Simulation summary

hexagonal zirconium molybdenum nitride ZrMoN$_2$ (P-6m2, hexagonal) by DFT-PBEsol => average volume per atom 11 Å3/atom
TaTiSi2 (Cmmm), (010) surface, 11.4 Å film by DFT-PBE => avg. NN distance r$_{NN}$ 2.588 Å, film thickness t from the outermost nuclear positions 9.124 Å, minimum interatomic distance 2.559 Å
trigonal InAl$_2$P$_2$As (P3m1, trigonal) by DFT-PBEsol => average volume per atom 23 Å3/atom
D023 ZrAl3 (I4/mmm), (100) surface, 4.0 Å film by DFT-PBEsol => avg. NN distance r$_{NN}$ 2.723 Å, film thickness t from the outermost nuclear positions 2.980 Å, minimum interatomic distance 2.602 Å
Nb3V (Pmma) by DFT-PBEsol => θ$_D$^el 274.8 K [measured: Nb0.75V0.25 (alloy, Im-3m): Debye temperature 278 K (calorimetric)]
Hf2Zr4C3N3 (C2/m), (100) surface, 4.9 Å film by DFT-PBE => DOS within ~0.2 eV of E$_F$ 0.463 states/eV per atom
monoclinic NbW$_2$CN$_2$ (C2, monoclinic) by revPBE => DOS within ~0.4 eV of E$_F$ 0.276 states/eV per atom
Al2SeS (P63mc), sheet, 2 layers by PBE+D3(BJ) => average electron effective mass 0.51 mₑ
cubic stannic sulfide (Fd-3m, cubic), (001) face, 10.6 Å thick by BLYP+D3(BJ) => valence band maximum below the vacuum level 5.7 eV [measured: SnS2 (2H polytype, hexagonal layered, P-3m1): ionisation energy 6.44 eV (single crystal, (001) face, 300 K, XPS valence band and secondary electron cut-off)]
tetragonal trimanganese tetroxide (I4$_1$/amd, tetragonal), cadmium substituting for manganese (site 1 of 2), 1/12 substitution by PBEsol+U (remark: not the ground state) => computed largest energy gap near the Fermi level 0.756 eV, computed energy gap between occupied and unoccupied states 0.756 eV
monoclinic AlNbO4 (C2/m), (100) surface, 5.8 Å film by DFT-PBEsol => avg. NN distance r$_{NN}$ 1.842 Å, film thickness t from the outermost nuclear positions 4.072 Å, minimum interatomic distance 1.805 Å
trigonal titanium chromium aluminum carbide TiCrAlC (P-3m1, trigonal), (10-10) face, 5.1 Å thick by DFT-r2SCAN (remark: doubtful) => DOS within ~0.2 eV of E$_F$ 0.887 states/eV per atom
AlBNP (P3m1), neutral N vacancy, under -1% of biaxial strain in the (0001) plane (on the ordered crystal's own axes), 36-atom cell by HSE03 => computed energy gap between occupied and unoccupied states 0.000 eV
orthorhombic indium aluminum phosphide InAl$_2$P$_3$ (Cmc2$_1$, orthorhombic), (100) face, 6.0 Å thick by DFT-PBE => surface energy 0.8 J/m^2
Hf3ZrGa2 (Fmm2) by DFT-r2SCAN => DOS within ~0.4 eV of E$_F$ 0.860 states/eV per atom, mixing energy relative to Zr$_2$Ga and Hf$_2$Ga in the I4/mcm structure 3.102 meV/atom
rhombohedral manganese nickel sulfide MnNiS$_2$ (R-3m, rhombohedral) by DFT (LDA) => net magnetic moment μ 0.8 μ_B/atom